According to DFT (r2SCAN), cubic ScNi₃Be [No. 221] has a mean atomic volume of 12.2 A^3/atom.
At the DFT (r2SCAN) level, tetragonal BaMgZnSb₂ [No. 119] shows a mean atomic volume of 29.2 A^3/atom.
According to G0W0@r²SCAN, rhombohedral NaSbBr₆ [No. 148] has a bandgap calculated with G0W0 of 2.79 eV.
According to r²SCAN+U, Mn2O3 [R-3] has a ρ of 4.95 g/cm^3, a formation energy with respect to competing phases of -9 meV atom⁻¹ and a DOS(EF) of 0.24 per eV per atom. In the lab, Mn2O3 (phase not stated) shows a density of 4.89 g/cm³ (298 K).
According to hybrid DFT (HSE06), NaLaW2O8 [I-4] has a computed VBM–CBM gap of 5.71 eV. When NaLaW2O8 (I41/a) is measured, the optical gap is 4.07 eV (powder, UV absorption spectroscopy).
At the DFT (r2SCAN) level, hexagonal IrZnIn₂ [No. 194] shows an incompressibility of 130 GPa.
At the r²SCAN+rVV10 level, NdPmN2 [R-3m] shows a mean atomic volume of 16.8 A^3/atom.
At the DFT (PBE) level, monoclinic LiBH₄ [No. 9] shows a magnetization M of 0.00 μB per atom.
At the DFT (r2SCAN) level, cubic ThPdPb [No. 216] shows an E_form of -0.82 eV/atom.
According to DFT (r2SCAN), rhombohedral Tl₂GeTeO₆ [No. 146] has a mean atomic volume of 17.5 A^3/atom.
According to DFT (PBE), orthorhombic Mg₂TeS [No. 55] has a computed VBM–CBM gap of 2.21 eV.
At the hybrid DFT (HSE06) level, rhombohedral LuInO₃ [No. 161] shows a computed VBM–CBM gap of 4.07 eV.
According to hybrid DFT (HSE06), orthorhombic LaCeFe₂O₆ [No. 26] has a computed direct band gap of 2.33 eV and a ρ of 6.71 g/cm^3.
According to r²SCAN+rVV10, emplectite (BiCuS₂) has a mean atomic volume of 21.6 A^3/atom. In experiments on it, the volume is 21.85 Å³/atom (diffraction).
According to DFT (PBE), neighborite (NaMgF₃) has a ρ of 2.94 g/cm^3, a formation energy with respect to competing phases of -27 meV atom⁻¹ and an energy of cohesion of 4.44 eV/atom. In the lab, NaMgF3 (Pnma) shows a density of 3.03 g/cm³ (neighborite).
At the r²SCAN+rVV10 level, tetragonal RaAl₂Te₄ [No. 97] shows an E_form of -1.03 eV/atom.